BiSbSe₄ (Cmmm, No. 65) was studied in PW91, where its density of states within about 0.2 eV of the Fermi energy equals 0.734 states/eV per atom.

Within WC, MnFePtCo (Pmmm, No. 47) is found to have a density of states within about 0.2 eV of the Fermi energy of 0.829 states/eV per atom, a spin polarisation of the electronic states near the Fermi level of -50.78 % and a largest local magnetic moment (spin contribution) of 3.434 Bohr magnetons.

Ga₃Sb₂As (I4̄m2, No. 119) was studied in DFT (PBEsol), where its ρ_calc equals 5.493 g/cm3, its average distance from each atom to its closest neighbor equals 2.566 angstrom, its lattice constant a equals 4.229 angstrom, its lattice constant c equals 17.84 angstrom and its average Sb-site bond length (4 nearest neighbors) equals 2.624 angstrom.

Within DFT (PBEsol), B11 TiAg (P4/nmm, No. 129) (uniaxially strained by +2.25% along [001]) is found to have a mean lateral strain ε_lat of -0.847 %.

Within DFT (PBEsol), Cd4Zn2SSe5 (P3m1) is found to have a m_e* of 0.07 m0.

fcc Pt was studied in DFT (PBE), where its average volume per atom equals 15.6 Å³ per atom. In the lab, it shows a volume of 15.08 Å³/atom (diffraction).

Ba₂ZrPbO₆ (P4/mmm, No. 123) was studied in RPBE, where its enthalpy of formation equals -2.41 eV per atom.

Li2Ag4CoO4 (P42/nmc) was studied in PBE+U, where its enthalpy of formation equals -0.84 eV per atom.

InB2Sb2As (Imm2) was studied in DFT (PBEsol), where its enthalpy of formation equals 0.27 eV per atom.

Within DFT (PBE), TiWO5 (Amm2) is found to have an enthalpy of formation of -2.44 eV per atom.

ordered Si₀.₅Sn₀.₅ (P6₃/mmc, No. 194) was studied in GFN1-xTB (tight binding) (remark: doubtful: it relaxed to a cell whose proportions differ from the given one's by over 8%), where its average volume per atom equals 18.9 Å³ per atom.

Cu (Fm3̄m, No. 225) was studied in r2SCAN meta-GGA, where its average volume per atom equals 11.6 Å³ per atom. When it is measured, the volume is 11.81 Å³/atom (diffraction).

HfMn₆Sn₄Ge₂ (P6/mmm, No. 191) was studied in PET-OMat-S (machine-learned potential), where its enthalpy of formation equals -0.19 eV per atom.

Within DFT (PBEsol), FeO (Fm-3m) (+4.5% uniaxial strain along [111], other dimensions held) is found to have a calculated E_gap of 0.00 eV.

Within DFT-LDA, YSc₃InN₅ (Cm, No. 8) is found to have an enthalpy of formation of -1.77 eV per atom.

Within DFT-LDA, GeBi₂S₂Te₂ (R3m, No. 160) is found to have a density of states within about 0.2 eV of the Fermi energy of 0.135 states/eV per atom.

Mg₂CdZnO₄ (Pm, No. 6) (applied [001]–[010] shear of +1.12%) was studied in AM05, where its calculated E_gap equals 1.19 eV.

Within DFT (PBEsol), a 2D sheet of Zn₂In₂O₅ is found to have an ionization potential (IP) of 8.05 eV.

Mn₂AgAl (P4/mmm, No. 123) (ferromagnetic (100) sheets with alternating magnetization) was studied in DFT-LDA, where its average volume per atom equals 13.2 Å³ per atom.

In3AlN4 (R3m) (-0.8% biaxial strain in the (0001) plane) was studied in CHGNet 0.3.0+D3(BJ) (machine-learned potential), where its strain energy per atom equals 1.062 meV atom⁻¹ and its mean in-plane normal stress in the tension-positive convention equals -1.563 GPa.

MoRh (R-3m) (+1% biaxial strain in the (0001) plane) was studied in PET-OMAD-S (machine-learned potential), where its lowest zone-centre optic mode frequency (negative when imaginary) equals 110.1 1/cm.

Within r2SCAN+rVV10, ordered Sn₀.₁₂₅Ge₀.₈₇₅Se (Cm, No. 8) is found to have an average volume per atom of 24.2 Å³ per atom.

TaNb3As2P2 (Pmm2) was studied in r2SCAN meta-GGA (remark: without LO-TO splitting), where its top zone-centre optical mode equals 378 1/cm.

Within DFT (PBEsol), ordered Ga₀.₅Al₁.₅O₃ (R3, No. 146) (uniaxially strained by +4.5% along [0001]) is found to have a mean lateral strain ε_lat of -0.808 %.